First-principles data

With PET-MAD-S 1.6+D3(BJ) (machine-learned potential), we obtain for ordered MoS$_{1.5}$Se$_{0.5}$ (space group P2/m, #10) an average volume per atom of 18 Å^3/atom.
With SevenNet-0 (machine-learned potential), we obtain for LaLuAl$_{2}$O$_{6}$ (space group Pmma, #51) (-2.4% isotropic strain within the (010) plane) an average volume per atom of 10 Å^3/atom.
With PET-OMAD-S (machine-learned potential), we obtain for zinc-blende SiC (ε_[001] = -0.5%, uniaxial) an average volume per atom of 10 Å^3/atom. Experiment gives unstrained SiC (F-43m) a volume of 10.35 Å³/atom (diffraction).
Calculations on TiO$_{2}$-II (space group Pbcn, #60) with r2SCAN+rVV10 yield an average volume per atom of 10 Å^3/atom. In the lab, TiO2 (P42/mnm) shows a volume of 10.39 Å³/atom (diffraction).
With SevenNet-l3i5 (machine-learned potential), we obtain for MgCd2ZnO4 (space group P3m1) (-1.2% biaxial strain in the (10-10) plane) an average volume per atom of 15 Å^3/atom.
With PBE, we obtain for CuIn (space group P4/mmm, #123) an average volume per atom of 18 Å^3/atom.
Calculations on SnPb2CGe2 (space group I-4m2) with r2SCAN yield an average volume per atom of 26 Å^3/atom.
With GFN1-xTB (tight binding), we obtain for In7AlN8 (space group Pm) an average volume per atom of 17 Å^3/atom.
Calculations on fluorite TbO2 (space group Fm-3m) with PBE yield an average volume per atom of 13 Å^3/atom. In experiments on TbO2 (Fm-3m), the volume is 11.81 Å³/atom (diffraction).
With PBEsol, we obtain for ZrO$_{2}$ (space group P4$_{2}$/nmc, #137) (ε_[110] = +1.2%, uniaxial) an average volume per atom of 11 Å^3/atom. When unstrained ZrO2 (P42/nmc) is measured, the volume is 11.16 Å³/atom (diffraction).
Calculations on h-BN (space group P63/mmc) with GFN1-xTB (tight binding) yield an average volume per atom of 9 Å^3/atom. Experiment gives BN (P63/mmc) a volume of 9.04 Å³/atom (diffraction).
Calculations on 3R-MoSe2 (space group R3m) with GFN1-xTB (tight binding) (remark: doubtful: it relaxed to a cell whose proportions differ from the given one's by over 8%) yield an average volume per atom of 20 Å^3/atom.
Calculations on fcc Pt with GFN1-xTB (tight binding) yield an average volume per atom of 17 Å^3/atom. Measurements on it find a volume of 15.09 Å³/atom (diffraction).
With LDA+U, we obtain for SrPbTi$_{2}$O$_{6}$ (space group P4/mmm, #123) an average volume per atom of 12 Å^3/atom.
With PBEsol, we obtain for tetragonal SrRuO$_{3}$ (space group I4/mcm, #140) an average volume per atom of 12 Å^3/atom. As measured, SrRuO3 (Pnma) has a volume of 12.08 Å³/atom (diffraction).
With r2SCAN, we obtain for TiRuIrAl (space group P4mm) an average volume per atom of 14 Å^3/atom.
Calculations on LuAuGe (space group P6$_{3}$mc, #186) with PBE yield an average volume per atom of 20 Å^3/atom. In experiments on it, the volume is 19.68 Å³/atom (diffraction).
Calculations on ordered In$_{0.5}$Ga$_{0.5}$N (space group P-4m2, #115) (ε_[001] = +4.5%, uniaxial) with SevenNet-l3i5 (machine-learned potential) yield an average volume per atom of 14 Å^3/atom.
Calculations on WO$_{3}$ (space group Cmcm, #63) with MACE-MPA-0 (machine-learned potential) yield an average volume per atom of 14 Å^3/atom. Measurements on WO3 (P21/c) find a volume of 13.22 Å³/atom (diffraction).
Calculations on rutile VO$_{2}$ (space group P4$_{2}$/mnm, #136) (+2.4% isotropic strain within the (110) plane) with PBEsol yield an average volume per atom of 10 Å^3/atom. Experiment gives unstrained VO2 (P42/mnm) a volume of 9.77 Å³/atom (diffraction).
Calculations on Sc$_{2}$BiTiO$_{6}$ (space group R32, #155) with PBE yield an average volume per atom of 13 Å^3/atom.
With PBEsol, we obtain for CaMnIrP2 (space group I-4m2) an average volume per atom of 15 Å^3/atom.
Calculations on Cr$_{4}$Sb$_{2}$O$_{9}$ (space group Pbam, #55) with PBE+U yield an average volume per atom of 14 Å^3/atom.
Calculations on MgCd$_{2}$S$_{3}$ (space group P6$_{3}$mc, #186) with SevenNet-l3i5 (machine-learned potential) yield an average volume per atom of 25 Å^3/atom.
With PBEsol, we obtain for MoFeCo$_{3}$Cu$_{3}$ (space group P-4m2, #115) an average volume per atom of 11 Å^3/atom.
Calculations on ordered HfSSe$_{0.5}$Te$_{0.5}$ (space group P3m1, #156) (+2.4% isotropic strain within the (0001) plane) with LDA yield an average volume per atom of 24 Å^3/atom.
Calculations on ordered Hf$_{0.125}$Ti$_{0.875}$Si (space group Pmmm, #47) with PBEsol yield an average volume per atom of 14 Å^3/atom.
Calculations on CuO (space group Fm-3m, #225) with PBE yield an average volume per atom of 10 Å^3/atom. In the lab, CuO (C2/c) shows a volume of 10.13 Å³/atom (diffraction).
With r2SCAN, we obtain for ordered InSe$_{0.5}$S$_{0.5}$ (space group Pmn2$_{1}$, #31) (-0.8% isotropic strain within the (001) plane) an average volume per atom of 26 Å^3/atom.
With PBE, we obtain for SnGeSiN$_{4}$ (space group Pm, #6) (-2% isotropic strain within the (001) plane) an average volume per atom of 13 Å^3/atom.
Calculations on YTaO$_{4}$ (space group P2$_{1}$, #4) (-1% isotropic strain within the (001) plane) with PBEsol yield an average volume per atom of 12 Å^3/atom. In the lab, unstrained YTaO4 (P2/c) shows a volume of 12.22 Å³/atom (diffraction).
With Tersoff (force field), we obtain for ordered Si$_{0.5}$Ge$_{0.5}$ (space group Cm, #8) an average volume per atom of 21 Å^3/atom.